DFT results

- TaWTiN3 in Cm, +1% uniaxial strain along [010]: GGA-PBE lattice constant a 7.546 Å, lattice constant b 2.929 Å, lattice constant c 5.741 Å, density 12.17 g/cm³, mean distance to the nearest neighbour 2.165 Å, shortest distance from Ta to its first shell of neighbours 2.170 Å
- In5Sb4Bi in Imm2, +0.75% biaxial strain parallel to (001): GGA-PBEsol lattice constant a 4.693 Å, lattice constant b 23.37 Å, lattice constant c 6.479 Å, density 5.937 g/cm³, mean distance to the nearest neighbour 2.837 Å, shortest distance from In to its first shell of neighbours 2.829 Å
- SmLaRh2Pt2 in Imm2: GGA-PBEsol lattice constant a 5.367 Å, lattice constant b 5.406 Å, lattice constant c 7.616 Å, density 13.30 g/cm³, mean distance to the nearest neighbour 2.838 Å
- WReSe4 in P-6m2, at 0.5 GPa: PBE+D3(BJ) lattice constant a 3.267 Å, density 9.772 g/cm³, mean distance to the nearest neighbour 2.529 Å, shortest distance from Re to its first shell of neighbours 2.523 Å, longest distance from Re to its first shell of neighbours 2.523 Å, change in volume -1.020 %
- elemental lithium in Im-3m: GGA-PBEsol lattice constant a 3.427 Å, density 0.573 g/cm³, mean distance to the nearest neighbour 2.968 Å [experiment: a = 3.51 Å (bcc, higher-temperature allotrope), density 0.534 g/cm³ (specific gravity)]
- PdNiSi2 in Pmn21, -3.6% biaxial strain parallel to (010): GGA-PBEsol lattice constant a 3.275 Å, lattice constant b 5.599 Å, lattice constant c 5.612 Å, density 7.141 g/cm³, mean distance to the nearest neighbour 2.312 Å, shortest distance from Ni to its first shell of neighbours 2.286 Å
- RhCuAl4 in Cmmm, at 15 GPa: r²SCAN lattice constant a 5.341 Å, lattice constant b 8.149 Å, lattice constant c 4.075 Å, density 5.138 g/cm³, mean distance to the nearest neighbour 2.431 Å, shortest distance from Al to its first shell of neighbours 2.426 Å
- Al4B4N4As3P in P-6m2: PBE+D3(BJ) lattice constant a 6.451 Å, lattice constant c 6.525 Å, density 3.269 g/cm³, mean distance to the nearest neighbour 1.850 Å, shortest distance from As to its first shell of neighbours 1.868 Å, longest distance from As to its first shell of neighbours 1.888 Å
- Ni3Sn4 in C2/m, uniaxial [010] strain of +1%: GGA-PBE lattice constant a 12.28 Å, lattice constant b 4.140 Å, lattice constant c 5.256 Å, density 8.387 g/cm³, mean distance to the nearest neighbour 2.614 Å, shortest distance from Ni to its first shell of neighbours 2.556 Å [experiment: Ni3Sn4 (C2/m): a = 12.214, b = 4.06, c = 5.219 Å (diffraction, on the paper's own axes); unstrained Ni3Sn4 (C2/m): density 8.65 g/cm³ (298 K)]
- ZnMn2Te4 in Fd-3m, +1.5% biaxial strain parallel to (111): GGA-PBE lattice constant a 11.56 Å, density 5.898 g/cm³, mean distance to the nearest neighbour 2.713 Å, shortest distance from Zn to its first shell of neighbours 2.674 Å, longest distance from Zn to its first shell of neighbours 2.690 Å, strain normal to the (111) plane -1.223 % [experiment: unstrained ZnMn2Te4 (spinel, Fd-3m): a = 11 Å (sample contains ZnTe and unknown impurity, X-ray diffraction)]
- Ta5V2C6Si in R3m: r²SCAN lattice constant a 3.106 Å, lattice constant c 57.31 Å, density 11.51 g/cm³, mean distance to the nearest neighbour 2.194 Å, shortest distance from Si to its first shell of neighbours 2.750 Å, longest distance from Si to its first shell of neighbours 3.106 Å
- alpha-Si3N4 in P31c, -1% uniaxial strain along [0001]: GGA-PBEsol lattice constant a 7.792 Å, lattice constant c 5.578 Å, density 3.177 g/cm³, mean distance to the nearest neighbour 1.729 Å, shortest distance from Si to its first shell of neighbours 1.721 Å, longest distance from Si to its first shell of neighbours 1.748 Å [experiment: unstrained Si3N4 (α hexagonal, P31c): density 3.18 g/cm³ (theoretical density); unstrained Si3N4 (α, P31c): a = 7.748, c = 5.617 Å (polycrystal, X-ray diffraction)]
- NiAuIn2 in P2/m: GGA-PBEsol lattice constant a 5.572 Å, lattice constant b 4.479 Å, lattice constant c 9.302 Å, density 10.41 g/cm³, mean distance to the nearest neighbour 2.657 Å, β of the conventional cell 90.26 °
- CdI2-type platinum(IV) selenide, at 2 GPa: PBE+D3(BJ) lattice constant a 3.759 Å, lattice constant c 4.710 Å, density 10.17 g/cm³, mean distance to the nearest neighbour 2.518 Å, shortest distance from Se to its first shell of neighbours 2.518 Å, longest distance from Se to its first shell of neighbours 2.518 Å [experiment: PtSe2 (CdI2 type, P-3m1) at ambient pressure: a = 3.732, c = 5.072 Å; PtSe2 (P-3m1) at ambient pressure: density 9.53 g/cm³]
- ScIn2GaO6 in R3, -0.75% biaxial strain in the (0001) plane: GGA-PBEsol lattice constant a 5.307 Å, lattice constant c 14.28 Å, density 6.298 g/cm³, mean distance to the nearest neighbour 2.037 Å, shortest distance from Sc to its first shell of neighbours 2.070 Å, longest distance from Sc to its first shell of neighbours 2.175 Å
- ordered HgSe0.2Te0.8 in Cm, +0.5% biaxial strain parallel to (001): GGA-PBEsol lattice constant a 15.19 Å, lattice constant b 4.589 Å, lattice constant c 11.14 Å, density 7.885 g/cm³, mean distance to the nearest neighbour 2.761 Å, shortest distance from Hg to its first shell of neighbours 2.669 Å
- α-Ti in P63/mmc: GGA-PBEsol lattice constant a 2.896 Å, lattice constant c 4.582 Å, density 4.778 g/cm³, mean distance to the nearest neighbour 2.836 Å, shortest distance from Ti to another atom 2.836 Å [experiment: a = 2.95, c = 4.72 Å (α, hcp, phase stable below 880 C), density 4.507 g/cm³ (α, hcp)]
- In2GaBAs4 in I-4: GGA-PBEsol lattice constant a 5.689 Å, lattice constant c 11.05 Å, density 5.662 g/cm³, mean distance to the nearest neighbour 2.281 Å, shortest distance from As to its first shell of neighbours 2.104 Å, longest distance from As to its first shell of neighbours 2.104 Å
- HfSnS2Se2 in P3m1: r2SCAN+D3(BJ) lattice constant a 3.716 Å, lattice constant c 12.25 Å, density 5.887 g/cm³, mean distance to the nearest neighbour 2.604 Å, shortest distance from Hf to its first shell of neighbours 2.549 Å, longest distance from Hf to its first shell of neighbours 2.671 Å
- A15 vanadium-gallium in Pm-3n: GGA-PBE lattice constant a 4.787 Å, density 6.738 g/cm³, mean distance to the nearest neighbour 2.464 Å, shortest distance from V to its first shell of neighbours 2.393 Å, longest distance from V to its first shell of neighbours 2.931 Å [experiment: a = 4.82 Å (A15), density 6.64 g/cm³ (x-ray lattice parameters)]
- TaMoSeTe3, atomically thin sheet, in-plane uniaxial ε = +0.5%, ⊥ shortest lattice translation: r²SCAN lattice constant a 3.578 Å, lattice constant b 6.228 Å, mean distance to the nearest neighbour 2.661 Å, height between the outermost atoms 3.689 Å, shortest distance from Ta to its first shell of neighbours 2.539 Å, longest distance from Ta to its first shell of neighbours 2.794 Å
- Au2CuSn3 in P63/mmc, -1.5% biaxial strain parallel to (0001): r²SCAN lattice constant a 4.225 Å, lattice constant c 16.35 Å, density 10.69 g/cm³, mean distance to the nearest neighbour 2.698 Å, shortest distance from Cu to its first shell of neighbours 2.637 Å, longest distance from Cu to its first shell of neighbours 2.719 Å
- scrutinyite-type tin(IV) oxide, -2% biaxial strain parallel to (010): GGA-PBEsol lattice constant a 4.653 Å, lattice constant b 5.878 Å, lattice constant c 5.149 Å, density 7.109 g/cm³, mean distance to the nearest neighbour 2.032 Å, shortest distance from O to its first shell of neighbours 2.032 Å [experiment: SnO2 (Pbcn): a = 4.714, b = 5.727, c = 5.214 Å (powder, X-ray diffraction, on the paper's own axes); unstrained SnO2 (phase not stated): density 6950 kg/m³ (tetragonal)]
- Nb2Si3C5 in R3m, -1% uniaxial strain along [0001]: GGA-PBEsol lattice constant a 3.179 Å, lattice constant c 40.20 Å, density 4.674 g/cm³, mean distance to the nearest neighbour 1.933 Å, shortest distance from C to its first shell of neighbours 1.892 Å, longest distance from C to its first shell of neighbours 2.141 Å
- FePtPdNi in Pmmm: GGA-PBE lattice constant a 3.677 Å, lattice constant b 3.849 Å, lattice constant c 3.868 Å, density 12.62 g/cm³, mean distance to the nearest neighbour 2.661 Å, shortest distance from Pd to its first shell of neighbours 2.661 Å
- PdCuAl4 in P4/mmm: GGA-PBE lattice constant a 4.204 Å, lattice constant c 5.800 Å, density 4.502 g/cm³, mean distance to the nearest neighbour 2.541 Å
- Ag3Au5 in I4/mmm, -1% biaxial strain in the (110) plane: GGA-PBEsol lattice constant a 5.746 Å, lattice constant c 8.116 Å, density 16.22 g/cm³, mean distance to the nearest neighbour 2.853 Å, shortest distance from Au to its first shell of neighbours 2.853 Å, longest distance from Au to its first shell of neighbours 2.890 Å
- CuZnBiS4 in I-4, at 0.5 GPa: r²SCAN lattice constant a 5.331 Å, lattice constant c 11.05 Å, density 4.930 g/cm³, mean distance to the nearest neighbour 2.318 Å, mean distance from the Cu site to its 4 nearest neighbours 2.270 Å
- C14 Laves phase NbFe2 in P63/mmc, -3% biaxial strain in the (0001) plane: GGA-PBEsol (remark: doubtful) lattice constant a 4.574 Å, lattice constant c 7.940 Å, density 9.444 g/cm³, mean distance to the nearest neighbour 2.420 Å, shortest distance from Fe to its first shell of neighbours 2.243 Å, longest distance from Fe to its first shell of neighbours 2.399 Å [experiment: unstrained NbFe2 (MgZn2 type, P63/mmc): a = 4.82, c = 7.87 Å (inclusions in sintered Nd-Fe-B magnet)]
- Co2NiSi6 in P-3m1, at 2 GPa: GGA-PBEsol lattice constant a 3.745 Å, lattice constant c 9.231 Å, density 5.111 g/cm³, mean distance to the nearest neighbour 2.277 Å, shortest distance from Co to its first shell of neighbours 2.258 Å, longest distance from Co to its first shell of neighbours 2.305 Å
- MgGe3Cd2O6 in P4mm, at 3 GPa: rev-vdW-DF2 lattice constant a 3.872 Å, lattice constant c 10.99 Å, density 5.674 g/cm³, mean distance to the nearest neighbour 2.116 Å, mean distance from the Ge site to its 4 nearest neighbours 2.148 Å
- CuSn4 in Ccce, uniaxial [010] strain of -1%: GGA-PBEsol lattice constant a 6.303 Å, lattice constant b 11.70 Å, lattice constant c 6.298 Å, density 7.698 g/cm³, mean distance to the nearest neighbour 2.751 Å, shortest distance from Sn to its first shell of neighbours 2.751 Å